First-principles data

| crystal | symmetry | system | theory | remark | result | measured |
|---|---|---|---|---|---|---|
| Sc₄SbTe₃ | No. 13 | - | MACE-MPA-0 (machine-learned potential) | - | bulk modulus 58 GPa | - |
| BaLuMn₂O₆ | No. 123 | - | MACE-MPA-0 (machine-learned potential) | - | lowest optical phonon at the zone centre (negative if imaginary) -156.7 cm⁻¹ | - |
| SnSe₂ (tin diselenide) | No. 61 | - | PBEsol | - | calculated band gap 0.00 eV | SnSe2 (P-3m1): band gap = 1.2 eV (300 K, optical absorption) |
| kyanite (Al₂SiO₅) | - | -2.4% uniaxial deformation along [100] | r2SCAN | - | calculated smallest direct gap 6.886 eV | unstrained Al2SiO5 (kyanite, P-1): band gap = 9.4 eV (300 K, normal-incidence specular reflectance) |
| Hg6TeS5 | P31m | - | PET-OMat-S+D3(BJ) (machine-learned potential) | without LO-TO splitting | top optical phonon 272 cm-1 | - |
| Rh₃Cu₂Ag₂ | No. 63 | - | r2SCAN | - | density of states within about 0.4 eV of the Fermi level 0.816 states/eV per atom; spin polarisation near the Fermi level -15.61 %; largest spin moment on one atom 0.712 μB | - |
| Sr₂PbO₄ (strontium orthoplumbate) | No. 14 | - | MACE-MPA-0 (machine-learned potential) | - | shear modulus (Hill average) 16.14 GPa; Young's modulus (Hill average) 44.56 GPa; Poisson's ratio (Hill average) 0.380; longitudinal speed of sound in a polycrystal 3.764 km/s; transverse speed of sound in a polycrystal 1.656 km/s; elastic Debye temperature 212.4 K | - |
| Lu6Te2S | C2/m | - | r2SCAN | - | mean distance from the Lu site to its 6 nearest neighbours 3.191 Å | - |
| Ag₅F₄Cl | No. 87 | - | PET-MAD-S 1.6 (machine-learned potential) | - | elastic constant C11 77.99 GPa; elastic constant C12 64.96 GPa; elastic constant C13 40.88 GPa; elastic constant C33 77.75 GPa; elastic constant C44 -2.88 GPa | - |
| TiSSe | - | sheet, +2% uniaxial strain in its plane, at right angles to a shortest lattice vector | GFN1-xTB (tight binding) | - | energy relative to the unstrained cell 1.590 meV/atom; uniaxial stress, positive in tension 0.790 N/m | - |
| ZrRu₂Si₃ | No. 139 | - | PBEsol | - | density of states within about 0.4 eV of the Fermi level 0.716 states/eV per atom | - |
| Pd3Te8 | R-3 | +1.6% uniaxial strain along [0001] | mTASK | - | density of states within about 0.4 eV of the Fermi level 0.468 states/eV per atom | - |
| Pd₆SbTe₂ | No. 107 | under biaxial strain of +1% in the (001) plane, other dimensions fixed | r²SCAN+rVV10 | - | density of states within about 0.2 eV of the Fermi level 0.489 states/eV per atom; energy relative to the unstrained cell 2.202 meV/atom; mean in-plane stress, positive in tension 2.061 GPa | - |
| Cs₄RbAuO₂Se | No. 123 | - | WC | doubtful: it includes the strain energy of another functional's geometry | energy of formation -1.04 eV/atom | - |
| ScAlPAs | No. 8 | - | SCAN+rVV10 | - | volume 20.6 Å³/atom | - |
| GeAs₂Te₄ | No. 160 | R3m atomic arrangement with 20% mixed pairs | r²SCAN+rVV10 | - | volume 28.0 Å³/atom | - |
| Ga5P3Se3 | Pmm2 | - | PBEsol | - | energy of formation -0.47 eV/atom | - |
| CaSrZn2Sn2 | P-3m1 | on the lattice of BaSrZn2Sn2 | LAK | - | density of states within about 0.2 eV of the Fermi level 0.238 states/eV per atom | - |
| BaPtTeS6 | P312 | - | r2SCAN | - | density 4.536 g/cm³; mean distance to the nearest neighbour 2.471 Å; lattice constant a 6.292 Å; lattice constant c 6.966 Å; mean distance from the S site to its 2 nearest neighbours 2.423 Å | - |
| K₂NaYCl₆ | No. 148 | -3% (0001) biaxial strain | r2SCAN | - | onset of strong absorption (10 per μm) 6.055 eV; reflectance at 589 nm 6.645 %; refractive index at 589 nm 1.695; extinction coefficient at 589 nm 0.000; refractive index at 193 nm 2.161; extinction coefficient at 193 nm 0.945 | - |
| ZnIn₄P₄Se | No. 160 | +0.8% (0001) biaxial strain | HSE06 | - | calculated band gap 1.37 eV | - |
| SnInO₄ | No. 119 | - | LAK | doubtful: it includes the strain energy of another functional's geometry | energy of formation -1.52 eV/atom | - |
| Fe5CoNi | Cm | -3% biaxial strain in the (100) plane | PBEsol | - | density of states within about 0.2 eV of the Fermi level 0.996 states/eV per atom; spin polarisation near the Fermi level -41.33 %; largest spin moment on one atom 2.523 μB; energy relative to the unstrained cell 19.93 meV/atom; mean in-plane stress, positive in tension -9.174 GPa | - |
| ordered Ta₀.₅Nb₀.₅Au₄ | No. 83 | - | MACE-MPA-0 (machine-learned potential) | - | shear modulus (Hill average) 35.74 GPa; Young's modulus (Hill average) 100.0 GPa; elastic constant C11 208.1 GPa; elastic constant C12 143.3 GPa; elastic constant C13 147.6 GPa; elastic constant C33 196.0 GPa | - |
| V₇Pt | No. 139 | - | MACE-MPA-0 (machine-learned potential) | - | shear modulus (Hill average) 62.54 GPa; Young's modulus (Hill average) 170.8 GPa; elastic constant C11 290.7 GPa; elastic constant C12 181.2 GPa; elastic constant C13 168.8 GPa; elastic constant C33 292.6 GPa | - |
| LuNi2 | Fd-3m | on the lattice of ScNi2 | optPBE-vdW | without LO-TO splitting | top optical phonon 325 cm-1 | - |
| WMo₂Te₆ | No. 12 | under biaxial strain of +2.4% in the (001) plane, other dimensions fixed | optB88-vdW | doubtful: the average over energy may be far from the value at the Fermi level itself, and can even change the other way | density of states within about 0.2 eV of the Fermi level 0.601 states/eV per atom | - |
| BaNb2O6 | Pmma | +1.2% biaxial strain in the (001) plane | HSE06 | - | calculated band gap 3.18 eV | unstrained BaNb2O6 (C2221): band gap = 3.77 eV (powder, diffuse reflectance) |
| MgVSbO₆ | No. 8 | - | PBEsol | doubtful | hole mass (harmonic mean over directions) 5.387 m_e | - |
| ZrTe (zirconium monotelluride) | No. 187 | -1.2% uniaxial deformation along [112̄0] | r2SCAN | - | mean transverse strain 0.338 % | - |
| In2B3P4Sb | Cm | - | r2SCAN | - | mean distance from the B site to its 4 nearest neighbours 2.091 Å | - |
| Xe (xenon) | No. 194 | at 8 GPa | rVV10 | - | volume 36.8 Å³/atom | - |